Computed values

According to HSEsol, BaAu2S2 (space group I4/mmm) has a computed VBM–CBM gap of 0.70 eV. In the lab, BaAu2S2 (I41/amd) shows an optical gap of 2.49 eV (at an unstated temperature).